First-principles data

According to DFT (LDA), Mo4SeTe7 (P3m1) (under uniaxial strain of -0.5% in the [1-100] direction) has a computed minimum direct energy gap of 0.670 eV. According to LAK, MgSnO2 (P21/m) has a computed minimum direct energy gap of 2.977 eV. According to PBE0@PBE, PbMgGe2N4 (Cm) (at 8 GPa) has a computed minimum direct energy gap of 3.018 eV. According to HSE06@PBE, Zn3HgCdTe5 (Cm) (under uniaxial strain of +2% in the [001] direction) has a computed minimum direct energy gap of 1.385 eV. According to DFT (LDA), TiSn2S3Se3 (P3m1) (remark: doubtful: the gap is so narrow that the bands may be crossed or inverted) has a computed minimum direct energy gap of 0.215 eV. At the HSEsol level, BiAu2SbS4 (Cc) shows a computed minimum direct energy gap of 2.299 eV. At the GW (G₀W₀@PBEsol) level, AlBN2 (P3m1) ((0001)-plane biaxial strain: -4.5%) shows a computed minimum direct energy gap of 5.847 eV. At the non-SCC DFTB+LJ (tight binding) level, C5Si (P3m1) ((0001)-plane biaxial strain: +0.75%) shows a computed minimum direct energy gap of 4.715 eV. According to DFT-PBE, CSiO4 (Cmmm) (remark: doubtful) has a computed minimum direct energy gap of 1.963 eV. According to HSE06@PBE, α-Si3N4 (P31c) (-2.4% uniaxial strain along [0001]) has a computed minimum direct energy gap of 5.838 eV. Measurements on unstrained Si3N4 (P31c) find an optical gap of 5.6 eV (powder, diffuse reflectance edge). According to DFT (LDA), ZnMgO2 (P3m1) ((0001)-plane biaxial strain: +1%) has a computed minimum direct energy gap of 1.730 eV. In the lab, ZnMgO2 (alloy, P63mc) shows a band gap of 4.5 eV (film). According to DFT-r2SCAN, NbLaBa2O6 (C2/m) has a computed minimum direct energy gap of 3.710 eV. At the HSE03 level, wurtzite InP shows a computed minimum direct energy gap of 1.107 eV. As measured, InP (P63mc) has a band gap of 1.42 eV (nanostructure, 300 K, photoluminescence). According to DFT-PBEsol, fluorite-type SrF2 ((001)-plane biaxial strain: +1.5%) has a computed minimum direct energy gap of 6.562 eV. At the HSE06@PBE level, WCaBa2S6 (I4/m) ((001)-plane biaxial strain: -1%) shows a computed minimum direct energy gap of 1.328 eV. According to DFT-PBE, BiAgSe2 (R-3m) has a computed minimum direct energy gap of 1.446 eV.